Computed values

InAl<sub>2</sub>P<sub>3</sub> [No. 156] / HSE06 hybrid DFT / computed band gap: 1.9 eV
GeSe, two-dimensional structure, uniaxial Δa/a<sub>0</sub> = +2.4% at fixed transverse dimensions, with a the shortest lattice vector / DFT (PBEsol) / hole mass (harmonic mean over directions): 0.151 m_e / energy relative to the unstrained cell: 3.613 meV/atom / uniaxial stress, positive in tension: 1.310 N/m
TaVN2 [P4/mmm] / optB88-vdW / computed band gap: 0.0 eV
Ir<sub>3</sub>Rh [No. 12] / r2SCAN meta-GGA / computed band gap: 0.0 eV
CdHgS<sub>2</sub> [No. 160] / PET-OMAD-S (machine-learned potential) / volume: 25 Å³/atom
InSb<sub>3</sub>Se<sub>2</sub>Te<sub>4</sub> [No. 160] / SevenNet-0+D3(BJ) (machine-learned potential) / formation energy: -0.3 eV/atom
SrCaCd<sub>4</sub>Sb<sub>4</sub> [No. 164], biaxially strained by +1% in the (0001) plane / DFT (PBEsol) / computed band gap: 0.0 eV
β-Ta [No. 136] / DFT (PBE) / computed band gap: 0.0 eV; vs experiment: Ta (phase not stated): band gap 0 eV (a metal, no gap)
1T-SnSe2 [P-3m1], at 3 GPa / r²SCAN+D3(BJ) / volume: 24 Å³/atom; vs experiment: SnSe2 (P-3m1) at ambient pressure: volume 25.73 Å³/atom (diffraction)
SrLaCuO4 [I4mm], +3% biaxial strain in the (001) plane / DFT (PBEsol) / volume: 13 Å³/atom
NaLiNi<sub>2</sub>O<sub>4</sub> [No. 74] / r2SCAN meta-GGA / net magnetic moment: 0.2 μB/atom
GeInSbSe<sub>4</sub> [No. 119] / PET-OMat-S (machine-learned potential) / lowest optical phonon at the zone centre (negative if imaginary): -105.9 cm⁻¹